Computed values

1. BaGdAuTe3 (space group No. 63): DFT (PBE) atomic volume 32.9 Å³/atom
2. CeZnPN (space group No. 166): r2SCAN+rVV10 heat of formation -1.20 eV atom⁻¹
3. KScCl3 (space group No. 62): r2SCAN meta-GGA heat of formation -2.19 eV atom⁻¹
4. SrCO3 (space group No. 160): r2SCAN meta-GGA atomic volume 12.8 Å³/atom [expt.: SrCO3 (Pnma): volume = 12.95 Å³/atom (diffraction)]